First-principles data

With HSE06, we obtain for BeSiN2 [Pca21] a theoretical least direct gap of 5.76 eV, a density of 3.27 g/cm³ and an energy above competing phases of -129 meV/atom. Experimentally, BeSiN2 (wurtzite, P63mc) has a density of 3.24 g/cm³ (calculated from lattice parameters, X-ray).
Calculations on orthorhombic Rb2CaO2 [Pbcn] with HSE06 yield a theoretical least direct gap of 3.50 eV and a theoretical band gap with spin-orbit coupling of 3.50 eV.
Calculations on TeO2 [C2/c] with r²SCAN+rVV10 yield a theoretical least direct gap of 3.98 eV. In experiments on TeO2 (alpha-TeO2 (paratellurite), P41212), the smallest direct gap is 3.79 eV (powder, diffuse reflectance spectroscopy).
With r2SCAN, we obtain for orthorhombic ZnBeO2 [Pna21] a theoretical least direct gap of 3.51 eV.